First-principles data

Q: What does r2SCAN+D3(BJ) give for LiCuBi2O2S2 (P-4m2)?
A: The volume is 15.8 Å³ per atom.

Q: What does LDA give for SbO2IF8 (P21/c) (P = 8 GPa)?
A: The volume is 10.6 Å³ per atom.
In the lab, SbO2IF8 (P21/c) at ambient pressure shows a volume of 14.60 Å³/atom (diffraction).

Task: estimate the PBEsol result for Y7In2Se3 (C2/m) ((001) plane strained biaxially by +3%).
Answer: volume 26.9 Å³ per atom

Q: What does r2SCAN+D3(BJ)-ATM give for C18H10Cl2O2S2 (P21/c)?
A: The volume is 11.1 Å³ per atom.
In experiments on C18H10Cl2O2S2 (P21/c), the volume is 11.04 Å³/atom (130 K, diffraction).

Q: What does PET-MAD-S 1.6 (machine-learned potential) give for Pt4Ag2InGa (P4/mmm)?
A: The volume is 16.2 Å³ per atom.

Task: estimate the PBEsol result for RuIrO4 (Cmmm).
Answer: volume 10.4 Å³ per atom

Q: What does PBEsol give for PdPt2Si4 (R-3m)?
A: The volume is 15.8 Å³ per atom.

Q: What does PET-OMat-S+D3(BJ) (machine-learned potential) give for C10H12O8 (P-1)?
A: The volume is 9.8 Å³ per atom.
Experimentally, C10H12O8 (P-1) has a volume of 9.93 Å³/atom (295 K, diffraction).